DFT results

## cubic perovskite YAlO3 (Pm-3m)
WC results
computed minimum direct band gap: 3.408 eV

## molybdenum ditelluride, two-dimensional crystal, -1% in-plane biaxial strain
MS2 results
computed VBM–CBM gap: 1.25 eV

## rutile germania, under an applied pressure of 5 GPa
DFT-PBEsol results
remark: without LO-TO splitting
highest optical phonon frequency at Γ: 844 cm^-1
measured: GeO2 (rutile, P42/mnm) at ambient pressure: highest zone-centre phonon 870 cm⁻¹ (single crystal, nonpolarized backscattering Raman)

## ferruccite (sodium fluoroborate)
PET-MAD-S 1.6 (machine-learned potential) results
cell volume per atom: 11.6 Å3/atom
measured: volume 12.11 Å³/atom (diffraction)

## BN (Fm-3m)
rev-vdW-DF2 results
E − E(P63/mmc): 1738 meV/atom

## Sr2PbTi3O9 (P4/mmm), (001) plane strained biaxially by -0.5%
DFT-r2SCAN results
remark: doubtful: the result may have an error that comes from the set-up or the analysis
electron band mass: 0.65 m0

## ordered W0.75Mo0.25O3 (P4/mmm)
SevenNet-0 (machine-learned potential) results
Hill-averaged shear modulus GH: 112.2 GPa
Young's modulus (Voigt–Reuss–Hill average): 287.1 GPa
C11: 564.3 GPa
C12: 40.36 GPa
C13: 42.74 GPa
C33: 570.6 GPa

## Si3Ge2Sn (P3m1), (0001) plane strained biaxially by +2.4%
DFT-PBEsol results
cell volume per atom: 24.1 Å3/atom

## Mg8TbGdAu2 (Cmmm)
PBE+U results
cell volume per atom: 23.5 Å3/atom

## ordered AlAs0.75Sb0.25 (Cm)
DFT-PBE results
min. As–1NN distance: 2.464 Å
maximum first-shell As–neighbour separation r_max: 2.524 Å

## ZrSiC2 (R3m), (0001) plane strained biaxially by +1.5%
PET-OMat-S (machine-learned potential) results
remark: without LO-TO splitting
highest optical phonon frequency at Γ: 739 cm^-1

## TiWCo4 (F-43m)
WC results
net magnetic moment μ: 0.00 μ_B/atom

## HfZrTiN3 (P3m1), (0001) plane strained biaxially by +2.25%
DFT-PBE results
mean density of states in a window of roughly ±0.2 eV centred on EF: 0.354 states/eV per atom

## ordered Zr0.5Ti0.5O2 (P21/m), under an applied pressure of 6 GPa
DFT-r2SCAN results
remark: doubtful: the cell's symmetry or starting geometry may have kept it from a lower structure
maximum first-shell Ti–neighbour separation r_max: 2.163 Å
ΔV/V0: -7.525 %

## Ir3Ni3Cd8 (C2/m), +2.4% biaxial strain in the (010) plane
DFT-PBE results
remark: doubtful
total energy per atom referenced to zero strain: 6.929 meV/atom

## tetranickel nitride (P-43m), (001) plane strained biaxially by -1%
PET-MAD-S 1.6 (machine-learned potential) results
cell volume per atom: 10.4 Å3/atom

## BaPbZr2O6 (Pmm2), [001] axis strained uniaxially by -0.8%
DFT-PBE results
cell volume per atom: 15.2 Å3/atom

## Ir2B3 (C2/m), [001] axis strained uniaxially by +1.5%
DFT-PBE results
cell volume per atom: 10.2 Å3/atom

## ordered Si3.5Ge1.5C2 (R3m)
PET-MAD-S 1.6 (machine-learned potential) results
C44: 76.77 GPa
Poisson's ratio νH in the Hill approximation: 0.246
Vickers hardness HV from an empirical formula: 11.53 GPa
speed of sound (longitudinal, polycrystalline): 7.663 km/s
transverse wave speed cT in a polycrystalline solid: 4.448 km/s
θD^el: 606.7 K

## KLaRuO4 (I4mm), +3% biaxial strain in the (001) plane
DFT-PBE results
density of states at the Fermi level: 0.873 states/eV per atom
mean in-plane stress (negative in compression): 6.587 GPa

## Zn6SnSe7 (I4/mmm)
DFT-PBE results
formation energy per atom: -0.39 eV per atom

## BiSbTe3, two-dimensional crystal, +1% in-plane biaxial strain
vdW-DF-cx results
remark: doubtful
E_vac − E_VBM: 5.26 eV

## Rb6BiAs (P4/mmm), under an applied pressure of 4.5 GPa
DFT-PBE results
electron band mass: 0.13 m0

## hafnium silicate (P321)
DFT-r2SCAN results
computed VBM–CBM gap: 5.11 eV
measured: HfSiO4 (amorphous): band gap 6.0 eV

## Cd3B2Pb3C2 (P-6m2)
SCAN results
remark: doubtful: it includes the strain energy of another functional's geometry
formation energy per atom: 1.18 eV per atom

## Mg3Zn3Ga4N8 (C2)
DFT-PBE results
computed VBM–CBM gap: 1.12 eV

## Bh CoPt (P-6m2)
optB86b-vdW results
net magnetic moment μ: 1.09 μ_B/atom
measured: CoPt (L1_0, P4/mmm): saturation moment per atom 0.95 μB (sample only partially ordered, neutron diffraction)

## rock-salt ScS (Fm-3m), +1.5% biaxial strain in the (110) plane
DFT-PBE results
mean density of states in a window of roughly ±0.2 eV centred on EF: 0.551 states/eV per atom
mean Fermi speed: 6.920 10⁵ m/s
total energy per atom referenced to zero strain: 4.240 meV/atom
mean in-plane stress (negative in compression): 2.573 GPa

## ordered Ga0.5Al0.5N (P3m1), (0001) plane strained biaxially by +0.8%
GLLB-SC results
hole eff. mass (directional harmonic avg.): 0.619 m0

## Zn2SSe (P-4m2), +2.4% uniaxial strain along [001], other dimensions held
DFT-PBE results
static relative permittivity: 10.5

## PtAg (P-6m2), +2.25% uniaxial strain along [0001], other dimensions held
AM05 results
computed VBM–CBM gap: 0.00 eV

## SrCaHf2O6 (Imm2)
SevenNet-l3i5 (machine-learned potential) results
frequency of the lowest Γ-point optical mode (negative values denote imaginary frequencies): 51.21 cm^-1